compound & space group & theory & atomic volume [A^3/atom] & experiment \\
\hline
Mg2AgCuAs2 & P-4m2 & DFT (PBE) & 18.2 & - \\
IrSn$_{2}$ & Fm$\bar{3}$m & DFT (PBEsol) & 21.2 & volume = 21.22 Å³/atom (diffraction) \\